First-principles data

Hf2N2Se (P63/mmc) by PBEsol → static dielectric constant 21.3
tantalum(V) oxide (Ta2O5) (Cmmm, No. 65), at 6 GPa by HSE06 → volume 13.4 Å³/atom; vs measured: Ta2O5 (Pmmm) at ambient pressure: volume = 12.73 Å³/atom (diffraction)
In4NP3 (Pmm2, No. 25) by HSE03+SOC → calculated band gap 0.00 eV
Rb2YSbTe4 (P2/m), on the lattice of K2YSbTe4 by PBEsol (remark: without LO-TO splitting) → highest zone-center phonon frequency 175 cm-1
YSc5Al4 (P4/mmm, No. 123) by PBEsol → phonon-limited resistivity at 300 K 94.3 μΩ cm
HfZrTaNb5S12 (P1, No. 1) by GFN1-xTB (tight binding) → mean electron effective mass 1.99 m_e
BaBi2O4 (C2/m, No. 12), at 4.5 GPa by MACE-MPA-0+D3(BJ) (machine-learned potential) → lowest optical phonon at the zone centre (negative if imaginary) 44.03 cm⁻¹
BaRh3Ge2 (P6/mmm, No. 191) by SOGGA (remark: doubtful: the k-mesh, or the interpolation on it, may be too coarse) → density of states within about 0.2 eV of the Fermi level 0.263 states/eV per atom
ZrNiCu4 (F-43m, No. 216) by HSE06 (remark: without LO-TO splitting) → highest zone-center phonon frequency 354 cm-1
HfNi2Ga (Immm, No. 71) by HSE06 → density of states within about 0.4 eV of the Fermi level 0.466 states/eV per atom
ruthenium monoboride (RuB) (Immm, No. 71) by LDA → calculated band gap 0.00 eV
NbPdGe (P63/mmc, No. 194) by SevenNet-0 (machine-learned potential) → bulk modulus 180 GPa
W2GaC (R3m, No. 160), +1.2% biaxial strain in the (0001) plane by r2SCAN → lowest optical phonon at the zone centre (negative if imaginary) 105.5 cm⁻¹
Cd4S3Te (P-4m2, No. 115) by Stillinger-Weber (force field) → bulk modulus 56 GPa
Au9InSb2 (P-3m1, No. 164) by HSE06 → formation energy 0.01 eV/atom
Na4AuIBrCl (P2/m, No. 10), +0.8% uniaxial strain along [001] by MACE-MPA-0 (machine-learned potential) → energy relative to the unstrained cell 0.127 meV/atom, uniaxial stress, positive in tension 0.178 GPa